We ran HSE06 on chalcopyrite AgGaSe2 in I-42d and found that its theoretical minimum vertical band gap is 1.456 eV and its median optical transition energy E_med is 5.870 eV. When AgGaSe2 (I-42d) is measured, the band gap is 1.76 eV (powder, room-temperature reflectance). When C₃H₃BrN₂S₃ in P2₁/m, No. 11 ((001) plane strained biaxially by -1%) is calculated with r²SCAN+D3(BJ), the theoretical minimum vertical band gap is 1.710 eV. We ran GW (G0W0 from HSE06) on SnGeO4 in Cmmm (-2.4% biaxial strain in the (100) plane) and found that its theoretical minimum vertical band gap is 4.287 eV. We ran SOGGA11-X on CsRbOsO₄ in I4̄, No. 82 and found that its theoretical minimum vertical band gap is 4.702 eV. When ordered Hg₀.₁₂₅Cd₀.₈₇₅S₀.₇₅Se₀.₂₅ in P3m1, No. 156 is calculated with SOGGA11-X, the theoretical minimum vertical band gap is 3.197 eV and the median optical transition energy E_med is 8.385 eV. We ran HSE06 on Ag3CuS2 in I41/a and found that its theoretical minimum vertical band gap is 2.032 eV. In experiments on Ag3CuS2 (jalpaite, I41/amd), the optical gap is 1.05 eV (optical reflectance). We ran r2SCAN on ordered Si₀.₅Sn₀.₅ in P3m1, No. 156 and found that its theoretical minimum vertical band gap is 0.623 eV. When cyclohexasulfur (elemental sulfur) ((112̄0) plane strained biaxially by -2.25%) is calculated with HSE06+D3, the theoretical minimum vertical band gap is 3.417 eV and the median optical transition energy E_med is 8.472 eV. We ran PBEsol+D3 on K2SiAsP in Ima2 and found that its theoretical minimum vertical band gap is 1.595 eV. When monoclinic magnesium wolframate is calculated with CAM-B3LYP, the theoretical minimum vertical band gap is 7.979 eV. In the lab, it shows an optical gap of 4.17 eV (at an unstated temperature, by ultraviolet–visible spectroscopy, on a sample made by solid-state reaction). We ran MS2 on ScCsSe₂O₈ in P3̄m1, No. 164 (same cell size and shape as ScTlSe₂O₈) and found that its theoretical minimum vertical band gap is 4.322 eV. We ran r²SCAN+rVV10 on nickelous chloride in P2₁/c, No. 14 and found that its theoretical minimum vertical band gap is 0.562 eV. When NiCl2 (R-3m) is measured, the band gap is 4.7 eV (single crystal, 100 K, photoconductivity). We ran HSE06+D3 on C₈H₆Cl₂N₂ in Pca2₁, No. 29 and found that its theoretical minimum vertical band gap is 4.262 eV and its orientationally averaged effective hole mass (harmonic average) is 1.796 mₑ. Measurements on it find an optical gap of 3.8 eV (single crystal, along b, 294 K, polarized transmittance). When MgCd₃Zn₂S₆ in P3m1, No. 156 is calculated with PBEsol, the theoretical minimum vertical band gap is 1.368 eV. When Y₂AsPO₆ in R3m, No. 160 is calculated with DD-RSH-CAM, the theoretical minimum vertical band gap is 6.305 eV. When C₃H₅N₃O₈ in Cmc2₁, No. 36 is calculated with GW (G0W0 from r²SCAN), the theoretical minimum vertical band gap is 7.518 eV.